Calculated properties

According to r2SCAN, Mg$_{2}$Cd$_{2}$BeSe$_{5}$ in Imm2 has a mean atomic volume of 25.2 Å³ per atom.
According to BEEF-vdW, Ru$_{5}$Rh$_{3}$ in Amm2 has a mean atomic volume of 14.0 Å³ per atom.
At the r2SCAN level, CsMgAgTe2 in I-4m2 shows a mean atomic volume of 34.0 Å³ per atom.
According to SG4, Ta$_{2}$Nb$_{7}$ in C2/m has a mean atomic volume of 17.6 Å³ per atom.
At the r2SCAN+D3(BJ) level, Ti$_{2}$GeAsTe$_{2}$ in P$\bar{4}$m2 shows a mean atomic volume of 21.1 Å³ per atom.
According to LDA, LaHfRh$_{2}$ in P4/mmm has a mean atomic volume of 18.7 Å³ per atom.
At the r2SCAN level, ReFeCo in P3m1 (remark: doubtful) shows a mean atomic volume of 12.8 Å³ per atom.
At the r2SCAN level, CuZnHgBO$_{4}$ in I$\bar{4}$ shows a mean atomic volume of 10.8 Å³ per atom.
At the r2SCAN level, LaScP$_{2}$ in P4/mmm shows a mean atomic volume of 23.8 Å³ per atom.
At the r2SCAN level, Ba$_{4}$SeS$_{5}$ in Cm shows a mean atomic volume of 30.3 Å³ per atom.
At the HSE06 level, BaSr$_{4}$Ca in P4/mmm shows a mean atomic volume of 56.2 Å³ per atom.
When BP (F-43m) is measured, the volume is 11.68 Å³/atom (diffraction). At the GFN1-xTB (tight binding) level, wurtzite BP shows a mean atomic volume of 12.0 Å³ per atom.